First-principles data

## orthorhombic TiSi2AsPS2 (No. 62)
r2SCAN results
density: 2.97 g/cm³
energy above competing phases: 42 meV/atom
cohesive energy: 4.45 eV/atom

## monoclinic Si2B2O7 (No. 14)
r2SCAN results
net moment: 0.00 μB per atom

## tetragonal MgInAlTe4 (No. 82)
r2SCAN+rVV10 results
volume: 33.5 Å³ per atom

## Cu2O3 (R-3c)
HSE06 results
net moment: 0.00 μB per atom

## (22-3)-oriented monoclinic LiSn4Se8 surface (No. 12)
r2SCAN results
surface energy: 0.25 J/m²

## tetragonal Cr4GaB4 (No. 115)
r2SCAN results
density: 6.64 g/cm³
energy above competing phases: 56 meV/atom
cohesive energy: 4.94 eV/atom
states at Fermi level: 0.47 per eV per atom

## rhombohedral KSmTe2 (No. 166), point defect Sb_Te
the study of a defect (r2SCAN+rVV10, against HSE06's band edges, with one trapped carrier's self-interaction removed) results
defect's formation energy in mid-gap, under the growth that favours it: 0.83 eV

## (11-20)-oriented rhombohedral Ni3CoTe8 surface (No. 166)
the study of adsorption in HSE06+D4 (starting from r2SCAN's structures) results
remark: on one of two sides that nearly tie
adsorption energy of Cl by HSE06+D4: -0.28 eV

## MgSbTe2I (R-3m)
rev-vdW-DF2 results
volume: 32.3 Å³ per atom

## tetragonal CsRh2In2 (No. 129)
r2SCAN+rVV10 results
net moment: 0.00 μB per atom

## (0001)-oriented rhombohedral Mo2AuN surface (No. 166)
r2SCAN results
surface energy: 0.97 J/m²

## rhombohedral BeNiAl4O8 (No. 166)
r2SCAN+U results
volume: 8.8 Å³ per atom

## triclinic Na14Cd3Sb4O20 (No. 1)
r2SCAN results
shear modulus: 39 GPa
Young's modulus: 101 GPa

## hexagonal Lu2ZnGa2O7 (No. 186)
r2SCAN results
energy of formation: -2.74 eV per atom

## tetragonal NbSiSb (No. 129)
vdW-DF-cx results
density: 7.44 g/cm³
energy above competing phases: -31 meV/atom
states at Fermi level: 0.18 per eV per atom

## (10-1)-oriented monoclinic YSnF7 surface (No. 4), against: CdTe
band alignment (HSE06, as a correction to r2SCAN+rVV10) results
remark: the crystal distorts in a learned potential
barrier for electrons from CdTe by HSE06 at the most stable face: -0.32 eV
barrier for holes from CdTe by HSE06 at the most stable face: 5.98 eV
limiting barrier from CdTe by HSE06: -0.32 eV

## tetragonal NaBa2La(CN2)4 (No. 89)
HSE06 results
calculated least direct gap: 3.34 eV
calculated band gap with spin-orbit coupling: 3.11 eV

## Co3NiSi4 (R3), neutral Si vacancy
r2SCAN results
energy of a vacancy of the most electronegative element: 0.75 eV
change of the net moment by a vacancy: 0.00 μB

## orthorhombic ZnGe2F6 (No. 31)
r2SCAN+rVV10 results
energy of formation: -2.34 eV per atom

## fluorite-type CoSi2 (Fm-3m), neutral Si vacancy
r2SCAN with the RPA's correction results
energy of a vacancy of the most electronegative element with the RPA's correction: 1.97 eV

## trigonal Hf2TaGaC2 (No. 164)
r2SCAN results
energy of formation: -0.82 eV per atom

## hexagonal Ti3AsS3 (No. 176)
r2SCAN results
remark: the magnetic order is undecided
net moment: 0.00 μB per atom

## monoclinic Y3Ir7Si4 (No. 12)
r2SCAN results
density: 12.61 g/cm³
energy above competing phases: 67 meV/atom
cohesive energy: 6.81 eV/atom
states at Fermi level: 0.33 per eV per atom

## orthorhombic WB2O6 (No. 18)
r2SCAN+U+rVV10 results
volume: 11.8 Å³ per atom

## tetragonal DyRe4Al8 (No. 139)
r2SCAN results
remark: 4f moments left out
net moment: 0.00 μB per atom

## cubic Ti6PdAu (No. 200)
PBEsol, at 300 K with vibrations results
volume at 300 K with vibrations by PBEsol: 15.95 Å³ per atom

## orthorhombic SrTa2O4 (No. 59)
the study of doping limits (r2SCAN, against HSE06's band edges) results
p-type doping limit above the valence-band top: -1.87 eV
n-type doping limit below the conduction-band bottom: 1.19 eV

## monoclinic Li4Mn11O24 (No. 12)
r2SCAN+U results
density: 4.13 g/cm³
energy above competing phases: 33 meV/atom

## monoclinic MgZn2O3 (No. 9)
HSE06 results
calculated band gap: 3.34 eV
lab value: MgZn2O3 (alloy, P63mc): band gap = 3.99 eV (film, optical transmission)

## (111)-oriented triclinic Ca7BeMn8Te8O48 surface (No. 1)
r2SCAN+U results
remark: may be polar
surface energy: 1.16 J/m²

## (102)-oriented tetragonal ZnIn2SiP4 surface (No. 121), slab: large
the study of adsorption in HSE06+D4 (starting from r2SCAN+rVV10's structures) results
adsorption energy of H by HSE06+D4: -0.22 eV

## monoclinic BaYAgSeS2 (No. 11)
r2SCAN results
volume: 26.0 Å³ per atom